Computed values

Zr3NbN in Pm-3m was studied in revTPSS, where its D(E) averaged from about 0.2 eV below to about 0.2 eV above EF equals 0.590 states/eV per atom.
Within DD-RSH-CAM, Cs2BaZn2Se4 in C2/m is found to have a computed band gap Eg of 3.4 eV.
Within HSE06, tetragonal strontium peroxide in No. 139 (+2% uniaxial strain along [100]) is found to have a unit-cell parameter c of 6.659 Å, a theoretical density of 4.697 g/cm^3, an average nearest-neighbor distance of 1.842 Å, a shortest Sr–X distance (X in the first shell) of 2.597 Å, a longest center-to-vertex distance in the Sr coordination polyhedron of 2.625 Å and a mean transverse normal strain of -0.561 %. In the lab, unstrained SrO2 (CaC2 type, I4/mmm) shows c = 6.59 Å. In the lab, unstrained SrO2 (I4/mmm) shows a density of 4.78 g/cm³.
Within revTPSS, rhombohedral HfTi3CrC5 in No. 160 is found to have a D(E) averaged from about 0.2 eV below to about 0.2 eV above EF of 0.335 states/eV per atom.
Within LDA, tetragonal FePd2Cu in No. 139 (spins parallel) is found to have a max. atomic spin moment ms of 2.990 μ_B.
Within PBEsol, monoclinic ScBiO3 in No. 9 is found to have an electron effective mass of 0.51 m_e.
Within HSE06, Ti3Ru4Ni2Al3 in P-3m1 (P-3m1 order with 67% unlike pairs) is found to have a computed band gap Eg of 0.0 eV.
tetragonal Os4IrCoSi2 in No. 115 (on the lattice of Mo4IrCoSi2) was studied in r2SCAN, where its net magnetization equals 0.5 Bohr magnetons per atom.
wurtzite cadmium(II) oxide in No. 186 (-1% uniaxial strain along [11-20]) was studied in AM05, where its V/N equals 16 Å3/atom. Measurements on unstrained CdO (Fm-3m) find a volume of 12.95 Å³/atom (diffraction).
C15 uranium dialuminide (+2% uniaxial strain along [001]) was studied in PBEsol+SOC, where its net magnetization equals 0.7 Bohr magnetons per atom.
monoclinic Nb2MoGe2Si4 in No. 5 (at 6 GPa) was studied in PBEsol, where its optical reflectance for 589 nm light equals 51.97 %, its optical constant n at 589 nm equals 4.979, its k (589 nm) equals 2.391, its optical constant n at 193 nm equals 1.994 and its k (193 nm) equals 3.556.
Within WC, monoclinic C4H14Cl2CoN2O6 in No. 14 is found to have a net magnetization of 0.1 Bohr magnetons per atom.
Within PET-OMat-S (machine-learned potential), ZrNb3Co in R3m is found to have a lowest zone-centre optic mode frequency (negative when imaginary) of 144.1 1/cm.
tetragonal LaIr2In2 in No. 139 was studied in HSE06, where its V/N equals 22 Å3/atom.
rhombohedral SrIn2SnO6 in No. 148 was studied in r2SCAN, where its formation energy equals -2.1 eV per atom.
La2AsSe in Fmmm was studied in HISS (remark: doubtful: it includes the strain energy of another functional's geometry), where its energy difference ΔE with respect to the Pmmn ordered configuration equals -2.315 meV/atom.
Within HSE06, tetragonal ZrNb2N in No. 129 is found to have a D(E) averaged from about 0.2 eV below to about 0.2 eV above EF of 0.589 states/eV per atom.
tetragonal Ni5GaP in No. 123 (+0.8% biaxial strain in the (100) plane) was studied in HSE06, where its D(E) averaged from about 0.2 eV below to about 0.2 eV above EF equals 0.100 states/eV per atom, its strain energy Es equals 1.374 meV/atom and its mean in-plane stress σ∥ (positive = tensile) equals 2.316 GPa.
Within SevenNet-0 (machine-learned potential), orthorhombic Ti3Ni4Ge2Si2 in No. 71 is found to have a formation energy of -0.8 eV per atom.
Na6CuS4 in P63mc was studied in r2SCAN, where its net magnetization equals 0.1 Bohr magnetons per atom.
triclinic ordered Zr0.5Ti1.5B in No. 2 (-0.75% biaxial strain in the (100) plane) was studied in PBEsol, where its D(E) averaged from about 0.4 eV below to about 0.4 eV above EF equals 0.760 states/eV per atom, its strain energy Es equals 1.584 meV/atom and its mean in-plane stress σ∥ (positive = tensile) equals -2.521 GPa.
Within MACE-MPA-0+D3(BJ) (machine-learned potential), ScInTe3 in Cmc21 is found to have a lowest zone-centre optic mode frequency (negative when imaginary) of 31.06 1/cm.
Within r2SCAN, hexagonal ZrMn6GaSi5 in No. 187 is found to have a D(E) averaged from about 0.4 eV below to about 0.4 eV above EF of 0.418 states/eV per atom, a spin polarization near the Fermi level of 14.77 % and a max. atomic spin moment ms of 2.175 μ_B.
hexagonal AlSH in No. 187 was studied in PBEsol, where its formation energy equals -0.2 eV per atom.